SevenNet-l3i5 (machine-learned potential) gives a substitutional Al impurity at the Co site in tetragonal NiCoFe (I4mm, no. 107) (1 in 9) a substitution energy of -1.01 eV. LDA gives a substitutional Bi impurity at the Sn site in rhombohedral SnPbSTe (R3m, no. 160) (1 in 7) a substitution energy of 0.75 eV. PBE predicts that the (001) face of cubic Al<sub>12</sub>Mo (Im-3, no. 204) (7.6 Å film) has a density of states within about 0.2 eV of the Fermi level of 0.405 states/eV per atom. PBEsol+D3(BJ) predicts that trigonal CuLiCl<sub>2</sub> (P3m1, no. 156) has an electron effective mass of 0.33 electron masses. PBEsol predicts that B1 LaS has a volume of 24.4 Å³ per atom. When LaS (Fm-3m) is measured, the volume is 24.24 Å³/atom (diffraction). r²SCAN predicts that rhombohedral Pb<sub>2</sub>Ni<sub>3</sub>S<sub>2</sub> (R-3m, no. 166) has a formation energy of -0.39 eV per atom. PBE+D3 gives the (100) face of tetragonal Hg<sub>2</sub>MgTe<sub>3</sub> (I-4m2, no. 119) (4.6 Å film) an ionization energy of 5.33 eV. PBE predicts that a (100)-oriented AgCuAs2S2 surface (No. 31) (3.9 Å thick film) has an ionization energy of 5.11 eV. HSE06@PBE predicts that the (11-20) face of trigonal Al<sub>2</sub>GaAsSb<sub>2</sub> (P3m1, no. 156) (6.4 Å film) has a calculated band gap of 0.71 eV. PBE+D3(BJ) predicts that the (0001) surface of A-type Lu2O3 (P-3m1) (11.5 Å film) has an electron affinity of 2.79 eV. As measured, Lu2O3 (Ia-3) has an electron affinity of 2 eV. PBE predicts that a neutral F interstitial in MgSiO3 (C2/m) (30-atom cell) (remark: doubtful) has a net spin moment of the cell of 0.500 μB and a largest spin moment on one atom of 0.210 μB. HSE06 predicts that a neutral vacancy on the Ti sublattice in tetragonal perovskite TiPbO<sub>3</sub> (30-atom cell) has a calculated widest gap near the Fermi level of 1.401 eV and a calculated gap between filled and empty levels of 1.216 eV. HSE06 gives rhombohedral AlScO<sub>3</sub> (R3c, no. 161) a calculated band gap of 6.70 eV. PBE gives a neutral vacancy on the S sublattice in a sheet of TaS<sub>2</sub> (under +4% of biaxial strain in its plane, 36-atom cell, S-rich) a formation energy of 1.10 eV. PBEsol predicts that a (001) film of MgO (about 8 Å thick) has an electron affinity of 1.64 eV. PBEsol predicts that tetragonal AlLaGe (I4<sub>1</sub>md, no. 109) has a calculated band gap of 0.00 eV. Experimentally, AlLaGe (I41md) has a band gap of 0 eV (body-centred tetragonal, LaPtSi type, metallic, no gap). PBEsol predicts that the (010) face of monoclinic Cr<sub>2</sub>Nb<sub>2</sub>CN (P2<sub>1</sub>/m, no. 11) (9.1 Å film) has a work function of 4.03 eV. WC gives CoNi3B2 (Fmm2) a magnetic moment of 0.12 μB per atom. PBEsol predicts that monoclinic SnCdBa<sub>4</sub>As<sub>4</sub> (Cm, no. 8) has a mean distance from Sn to its 4 nearest neighbours of 2.954 Å. WC predicts that Br substituting for Se (3-fold site) in Chevrel-phase Mo6InSe8 (R-3) (1 in 16) has a density of states within about 0.4 eV of the Fermi level of 0.492 states/eV per atom. MACE-MPA-0 (machine-learned potential) gives monoclinic Ge<sub>2</sub>Sb<sub>2</sub>Se<sub>5</sub> (Cm, no. 8) a volume of 28.1 Å³ per atom. PBE gives orthorhombic WVN<sub>2</sub> (Pmm2, no. 25) a density of states within about 0.4 eV of the Fermi level of 0.445 states/eV per atom. PBE+D3(BJ) gives monoclinic VMo<sub>2</sub>S<sub>4</sub>Se<sub>2</sub> (Cm, no. 8) a mean spacing of the layers of 5.942 Å. PBE predicts that the (11-20) face of hexagonal MoZrN<sub>2</sub> (P-6m2, no. 187) (9.0 Å film) has a surface energy of 1.45 J/m². MACE-MPA-0 (machine-learned potential) gives cubic PbSnBa<sub>2</sub>O<sub>6</sub> (Fm-3m, no. 225) a volume of 15.5 Å³ per atom. r²SCAN predicts that orthorhombic Sn<sub>2</sub>SiGeO<sub>8</sub> (Pmmm, no. 47) (remark: doubtful: it includes the strain energy of another functional's geometry) has a formation energy of -1.97 eV per atom. r²SCAN gives a substitutional Sb impurity at the As site (site 1 of 2) in rhombohedral Sn<sub>4</sub>As<sub>3</sub> (R-3m, no. 166) (1 in 12) a lattice constant a of 4.135 Å, a lattice constant c of 36.52 Å, a mean distance from the doped site to its 6 nearest neighbours of 3.016 Å and a change in volume per atom of 1.477 %. PBE+D3(BJ) gives a free-standing 2D crystal of Bi<sub>3</sub>Sb<sub>3</sub>Se<sub>8</sub>S an electron effective mass of 0.13 electron masses. LDA gives the (010) surface of In2Ga2P3Bi (Cm) (6.1 Å film) an electron affinity of 4.83 eV. PBE+D3 gives monoclinic Al<sub>3</sub>GaAs<sub>2</sub>SbP (Pm, no. 6) (remark: doubtful) an electron effective mass of 0.19 electron masses. HSE06@PBE predicts that SnSiO4 (C2) has a calculated band gap of 4.32 eV. LDA predicts that a substitutional Cd impurity at the In site in tetragonal InKTe<sub>2</sub> (I4/mcm, no. 140) (1 in 8) (remark: doubtful: it includes the strain energy of another functional's geometry) has a substitution energy of 0.95 eV.